First-principles data

## CaCo$_{2}$SnO$_{6}$ in R32, under 6 GPa
PET-OMat-S (machine-learned potential) results
volume: 9.9 Å³ per atom

## TaVN$_{2}$ in Pmm2
MACE-MPA-0 (machine-learned potential) results
volume: 9.9 Å³ per atom

## ordered Sc$_{0.5}$Al$_{0.5}$N in P4/mmm, uniaxial strain ε = +2% along [100]
RPBE results
volume: 10.5 Å³ per atom

## LiSnH3 in P4mm
PBEsol results
volume: 17.9 Å³ per atom

## TaNbC2 in P-6, +3% biaxial strain in the (0001) plane
SevenNet-0 (machine-learned potential) results
volume: 12.7 Å³ per atom

## HfNbSi$_{2}$ in Pmmn
MACE-MPA-0 (machine-learned potential) results
volume: 16.6 Å³ per atom

## orthorhombic FeSe$_{2}$, under biaxial strain of +1% in the (010) plane
WC results
volume: 16.6 Å³ per atom
observed: unstrained FeSe2 (Pnnm): volume = 16.58 Å³/atom (diffraction)

## B$_{4}$P$_{3}$N in P-43m
SevenNet-l3i5 (machine-learned potential) results
volume: 10.2 Å³ per atom

## Se in Pmma
PBE+D3(BJ) results
volume: 22.1 Å³ per atom
observed: Se (P21/c): volume = 29.25 Å³/atom (150 K, diffraction)

## CuAsC$_{2}$O$_{6}$ in R-3
SevenNet-0 (machine-learned potential) results
volume: 10.4 Å³ per atom

## Ba$_{3}$ZrTi$_{2}$O$_{9}$ in Pmm2, under 5 GPa
rigid-ion Morse (force field) results
remark: doubtful
volume: 13.2 Å³ per atom

## Al2AsSb in P-4m2
PBEsol results
remark: doubtful
volume: 26.0 Å³ per atom

## ordered Cd$_{0.5}$Hg$_{0.5}$CaS$_{2}$ in P3m1
r²SCAN results
volume: 28.3 Å³ per atom

## In$_{2}$GaAs$_{2}$Sb in Imm2, under biaxial strain of -1.5% in the (001) plane
MACE-MPA-0 (machine-learned potential) results
volume: 29.4 Å³ per atom

## NaCuO in I4/mmm, +2% biaxial strain in the (001) plane
PBEsol results
volume: 15.4 Å³ per atom
observed: unstrained NaCuO (I4/mmm): volume = 15.27 Å³/atom (diffraction)

## IrNiGeSi in Pmc21
PBEsol results
volume: 13.7 Å³ per atom

## Sr$_{2}$ZrNbO$_{6}$ in I4/m
LDA results
volume: 13.1 Å³ per atom

## FeGaF₅ in Cmcm
PBE+U results
volume: 13.3 Å³ per atom

## NaAs in P2$_{1}$2$_{1}$2$_{1}$
PBEsol results
volume: 23.9 Å³ per atom

## Pt$_{3}$Pd in Cmmm, uniaxial strain ε = -0.5% along [100]
EAM (force field) results
volume: 14.9 Å³ per atom

## ZrSi$_{6}$C$_{5}$Ge$_{2}$ in R3m
PBEsol results
volume: 13.6 Å³ per atom

## KTlCrO$_{3}$ in Cmcm
PBE+U results
volume: 18.8 Å³ per atom

## CoNiSi$_{4}$ in R-3m
PET-MAD-S 1.6 (machine-learned potential) results
volume: 12.6 Å³ per atom

## CuSn$_{3}$O$_{4}$ in P4mm
r2SCAN+rVV10 results
volume: 16.3 Å³ per atom

## ordered Ba$_{0.5}$Sr$_{0.5}$TiO$_{3}$ in I4mm
PBEsol results
volume: 12.3 Å³ per atom

## Pb5S4Se in R-3m, +1.6% uniaxial strain along [1-100]
MACE-MPA-0 (machine-learned potential) results
volume: 28.0 Å³ per atom

## HgBr in Fm-3m
r2SCAN+D3(BJ) results
remark: doubtful
volume: 28.7 Å³ per atom
observed: HgBr (I4/mmm): volume = 30.00 Å³/atom (diffraction)

## ZnSbAsO in P4/nmm, under 6 GPa
r²SCAN results
volume: 16.0 Å³ per atom

## Cu in Fm-3m, under biaxial strain of +1% in the (001) plane
PBE results
volume: 12.2 Å³ per atom
observed: unstrained Cu (Fm-3m): volume = 11.49 Å³/atom (180 K, diffraction)

## Ba$_{2}$TiSnO$_{6}$ in Amm2, uniaxial strain ε = +2% along [001]
rigid-ion Morse (force field) results
remark: doubtful
volume: 13.6 Å³ per atom

## HfTiN in Pmn2$_{1}$, uniaxial strain ε = +2.4% along [010]
PBE results
volume: 14.1 Å³ per atom

## B2 NiAl in Pm-3m, uniaxial strain ε = -0.8% along [001]
r²SCAN results
volume: 11.7 Å³ per atom
observed: unstrained NiAl (Pm-3m): volume = 11.96 Å³/atom (diffraction)